{"compound": "ZrSiO4", "space_group": "I41/amd", "method": "SCAN+rVV10", "atomic volume [A^3/atom]": 10.9, "expt.": "volume = 10.91 Å³/atom (diffraction)"}
{"compound": "Ba2UNiO6", "space_group": "Fm-3m", "method": "TM", "atomic volume [A^3/atom]": 14.3}
{"compound": "Fe₄PdNi₇", "space_group": "Cmmm, no. 65", "method": "GGA-PBEsol", "atomic volume [A^3/atom]": 11.0}
{"compound": "HfNiP", "space_group": "Pnma, no. 62", "method": "SevenNet-0 (machine-learned potential)", "atomic volume [A^3/atom]": 13.9}
{"compound": "TiZrCoSi₂", "space_group": "F222, no. 22", "method": "GGA-PBEsol", "remark": "doubtful: it relaxed to a cell whose proportions differ from the given one's by over 8%", "atomic volume [A^3/atom]": 15.0}
{"compound": "BiInS₃", "space_group": "Pnma, no. 62", "method": "HSE", "atomic volume [A^3/atom]": 24.7}
{"compound": "Ta₂Ti₂Cu₃", "space_group": "P3m1, no. 156", "method": "mBEEF", "atomic volume [A^3/atom]": 14.4}
{"compound": "ScZr₄N₄", "space_group": "I4/m, no. 87", "method": "GGA-PBEsol", "atomic volume [A^3/atom]": 13.1}
{"compound": "TaPd₃", "space_group": "P6₃/mmc, no. 194", "method": "GGA-PBEsol", "atomic volume [A^3/atom]": 15.0, "expt.": "TaPd3 (I4/mmm): volume = 15.01 Å³/atom (diffraction)"}
{"compound": "Ge2Te3", "space_group": "P-31m", "method": "rVV10", "atomic volume [A^3/atom]": 30.8}
{"compound": "Ti₂Se₃", "space_group": "R3̄c, no. 167", "method": "PET-OMAD-S (machine-learned potential)", "atomic volume [A^3/atom]": 19.7}
{"compound": "Sc₄C₂F", "space_group": "R3̄m, no. 166", "method": "SevenNet-l3i5 (machine-learned potential)", "atomic volume [A^3/atom]": 15.5}
{"compound": "Zr₂CoPd₃Ge₃", "space_group": "Amm2, no. 38", "method": "GGA-PBEsol", "atomic volume [A^3/atom]": 15.7}
{"compound": "Nb4Se3S3", "space_group": "Pm", "method": "HSE", "atomic volume [A^3/atom]": 19.0}
{"compound": "KHBr₂", "space_group": "P6₃/mmc, no. 194", "method": "MACE-MPA-0+D3(BJ) (machine-learned potential)", "atomic volume [A^3/atom]": 35.3}
{"compound": "GaSnBi", "space_group": "I4mm", "method": "GGA-PBEsol", "atomic volume [A^3/atom]": 25.0}